Simulation summary

According to HSEsol, NiAs-type nickel(II) sulfide has an elastic stiffness constant C33 of 195 GPa, an elastic stiffness constant C44 of 53.9 GPa and an elastic stiffness constant C66 of 60.4 GPa.
At the PBEsol level, B2 nitinol shows an elastic stiffness constant C33 of 194 GPa, an elastic stiffness constant C44 of 52.4 GPa and an elastic stiffness constant C66 of 52.4 GPa. As measured, it has a C44 of 40 GPa (B2).
According to r²SCAN+D4, magnesium aluminate spinel has an elastic stiffness constant C33 of 286 GPa, an elastic stiffness constant C44 of 156 GPa and an elastic stiffness constant C66 of 156 GPa. Measurements on it find a C44 of 154.8 GPa (spinel, single crystal, MHz ultrasonics).
At the rev-vdW-DF2 level, manganese tetraboride (P21/c) shows an elastic stiffness constant C33 of 534 GPa, an elastic stiffness constant C44 of 235 GPa and an elastic stiffness constant C66 of 230 GPa.
At the r²SCAN0 level, yttrium aluminum garnet (YAG) shows an elastic stiffness constant C33 of 355 GPa, an elastic stiffness constant C44 of 121 GPa and an elastic stiffness constant C66 of 121 GPa. When it is measured, the C44 is 115 GPa (garnet, single crystal, 298 K).
At the LAK level, rhombohedral antimony (remark: it relaxed far from the starting structure) shows an elastic stiffness constant C33 of 8.8 GPa, an elastic stiffness constant C44 of 9.1 GPa and an elastic stiffness constant C66 of 19.9 GPa. Experiment gives Sb (R-3m) a C33 of 42.7 GPa (single crystal, 293 K, ultrasonic), a C44 of 39.5 GPa (single crystal, 298 K) and a C66 of 34.2 GPa (single crystal, ultrasonic pulse echo).
At the r²SCAN+D4 level, CsCl-type CsI (Pm-3m) shows an elastic stiffness constant C33 of 25.1 GPa, an elastic stiffness constant C44 of 7.3 GPa and an elastic stiffness constant C66 of 7.3 GPa. When CsI (Pm-3m) is measured, the C44 is 6.2 GPa (single crystal, 293 K, ultrasonic).
At the BLYP level, lithium hydride (Fm-3m) shows an elastic stiffness constant C33 of 70.5 GPa, an elastic stiffness constant C44 of 50.7 GPa and an elastic stiffness constant C66 of 50.7 GPa. Experiment gives it a C44 of 42.4 GPa (single crystal, ultrasonic sound velocity).
At the r²SCAN+D3 level, hcp thallium shows an elastic stiffness constant C33 of 57.0 GPa, an elastic stiffness constant C44 of 8.3 GPa and an elastic stiffness constant C66 of 3.6 GPa. As measured, Tl (P63/mmc) has a C33 of 52.91 GPa (alpha, hcp, single crystal, 295 K, adiabatic), a C44 of 7.27 GPa (alpha, hcp, single crystal, 295 K, adiabatic) and a C66 of 2.7 GPa (hcp, 300 K).
According to r²SCAN0, rock-salt lanthanum monosulfide has an elastic stiffness constant C33 of 206 GPa, an elastic stiffness constant C44 of 25.3 GPa and an elastic stiffness constant C66 of 25.3 GPa.
According to B3LYP, BGO (bismuth germanate) has an elastic stiffness constant C33 of 99.8 GPa, an elastic stiffness constant C44 of 40.7 GPa and an elastic stiffness constant C66 of 40.7 GPa. In the lab, it shows a C44 of 43.6 GPa (single crystal, 298 K).
At the optB86b-vdW level, Be4Si2O9H2 (Cmc21) shows an elastic stiffness constant C33 of 225 GPa, an elastic stiffness constant C44 of 91.4 GPa and an elastic stiffness constant C66 of 61.0 GPa.